Y2Si3O9 [P63/mcm] / DFT (r2SCAN) (remark: without LO-TO splitting) / highest zone-center phonon: 1082 cm⁻¹
Y3U2O10 [C2/m] / DFT (r2SCAN) (remark: without LO-TO splitting) / highest zone-center phonon: 647 cm⁻¹
Cs3Sr2F7 [I4/mmm] / DFT (r2SCAN) (remark: without LO-TO splitting) / highest zone-center phonon: 385 cm⁻¹
Ti3GeO8 [C222] / DFT (r2SCAN) (remark: without LO-TO splitting) / highest zone-center phonon: 826 cm⁻¹
Ca2Zr3O8 [C2/m] / DFT (r2SCAN) (remark: without LO-TO splitting) / highest zone-center phonon: 644 cm⁻¹
Bi14MoO24 [P1] / DFT (r2SCAN) (remark: without LO-TO splitting) / highest zone-center phonon: 899 cm⁻¹
La2O2(O2) [C2/m] / DFT (r2SCAN) (remark: without LO-TO splitting) / highest zone-center phonon: 870 cm⁻¹
MgMo2O7 (magnesium dimolybdate) [P21/c] / hybrid DFT (HSE06) (remark: without LO-TO splitting) / highest zone-center phonon: 1064 cm⁻¹
ordered Hf0.75Zr0.25O2 [P-1] / DFT (r2SCAN) (remark: without LO-TO splitting) / highest zone-center phonon: 765 cm⁻¹
Ga2Si3O9 [P63/mcm] / DFT (r2SCAN) (remark: without LO-TO splitting) / highest zone-center phonon: 1147 cm⁻¹
tetragonal yttrium orthophosphate / hybrid DFT (HSE06) (remark: without LO-TO splitting) / highest zone-center phonon: 1074 cm⁻¹; vs experiment: highest zone-centre phonon = 1058 cm⁻¹ (Raman)
La3YO6 [Ia-3] / hybrid DFT (HSE06) (remark: without LO-TO splitting) / highest zone-center phonon: 537 cm⁻¹
double perovskite lanthanum magnesium titanate / r²SCAN+U (remark: without LO-TO splitting) / highest zone-center phonon: 710 cm⁻¹; vs experiment: highest zone-centre phonon = 722.2 cm⁻¹ (powder, Raman)
clinopyroxene MgGeO3 [C2/c] / DFT (r2SCAN) (remark: without LO-TO splitting) / highest zone-center phonon: 858 cm⁻¹; vs experiment: highest zone-centre phonon = 859 cm⁻¹ (powder, micro-Raman spectroscopy)
hexagonal lanthana [P-3m1] / DFT (r2SCAN) (remark: without LO-TO splitting) / highest zone-center phonon: 441 cm⁻¹; vs experiment: highest zone-centre phonon = 408 cm⁻¹ (single crystal, Raman spectroscopy)
TlAlSiO4 [P21/c] / DFT (r2SCAN) (remark: without LO-TO splitting) / highest zone-center phonon: 1147 cm⁻¹